Simulation summary

crystal  symmetry  theory  bulk modulus [GPa]  observed
Gd2Ti2O7  Fd-3m  r2SCAN+U  201  bulk modulus = 176 GPa (high-pressure X-ray diffraction)
Sr<sub>2</sub>Re<sub>2</sub>O<sub>9</sub>  P4/nmm  PBEsol  33  -
MgAlCrO4  Imma  r2SCAN+U  193  -
Y<sub>5</sub>Zn<sub>2</sub>Bi  I4/mcm  r2SCAN  58  -
Zr3Zn  P4/mmm  PBEsol  105  -
TlNbI<sub>6</sub>  R3  r2SCAN+rVV10  12  -
MgZr<sub>2</sub>N<sub>3</sub>  C2/c  r2SCAN  225  -
Ba<sub>2</sub>CaBi<sub>2</sub>  Pnma  r2SCAN+rVV10  19  -
cubic zirconia  Fm-3m  r2SCAN+rVV10  262  ZrO2 (cubic, Fm-3m): bulk modulus = 239 GPa (film, nanostructure, nanocrystalline, 5-10 nm grains, stabilizer-free, derived from indentation, nanoindentation)
Sc<sub>2</sub>Nb<sub>2</sub>SnC<sub>3</sub>  P6<sub>3</sub>/mmc  PBEsol  165  -
GeSi<sub>8</sub>As<sub>7</sub>  P2/m  r2SCAN  22  -
ScRu3B  Pm-3m  r2SCAN  224  -
Ti<sub>2</sub>Ge  P-62m  r2SCAN  141  -
ordered W<sub>0.5</sub>Mo<sub>0.5</sub>O<sub>3</sub>  R3  r2SCAN+U  39  -
Hf<sub>2</sub>TaC<sub>2</sub>P  P6<sub>3</sub>mc  r2SCAN  228  -
Sr10(AsO4)6(O2)  P-3  r2SCAN  76  -
BaBi8O  P-3m1  r2SCAN  26  -
Cs<sub>2</sub>TlPbF<sub>6</sub>  Fm-3m  r2SCAN+rVV10  50  -
Sc<sub>5</sub>As<sub>4</sub>Se  Immm  r2SCAN  91  -
ReMn<sub>2</sub>CuSi<sub>5</sub>  Imm2  r2SCAN  228  -
Au<sub>3</sub>Ge<sub>2</sub>Si<sub>3</sub>P<sub>6</sub>  I-43m  r2SCAN  93  -
CaMgHf3C2O3  R3m, no. 160  r2SCAN  183  -
ThCoSi  P6<sub>3</sub>/mmc  r2SCAN  125  -
Bi<sub>2</sub>Mo<sub>3</sub>Te<sub>3</sub>  P2<sub>1</sub>/m  r2SCAN+rVV10  30  -
Tl<sub>2</sub>NiAs<sub>4</sub>Se<sub>8</sub>  P-1  r2SCAN+rVV10  24  -
Ho<sub>13</sub>Cr<sub>5</sub>Sb<sub>6</sub>O<sub>42</sub>  C2/m  r2SCAN+U  190  -
scandium monosilicide  I4<sub>1</sub>/amd  r2SCAN  106  -
Li3NiIr5Zn  Cm  r2SCAN  191  -
Sr<sub>2</sub>PaP<sub>3</sub>  C2/m  r2SCAN  65  -
MnInAsO<sub>6</sub>  P312  r2SCAN+U  194  -
Sc<sub>7</sub>O<sub>2</sub>N<sub>5</sub>  C2/m  r2SCAN  207  -
Al<sub>2</sub>Si<sub>5</sub>C<sub>5</sub>N<sub>2</sub>  R3m  r2SCAN+rVV10  223  -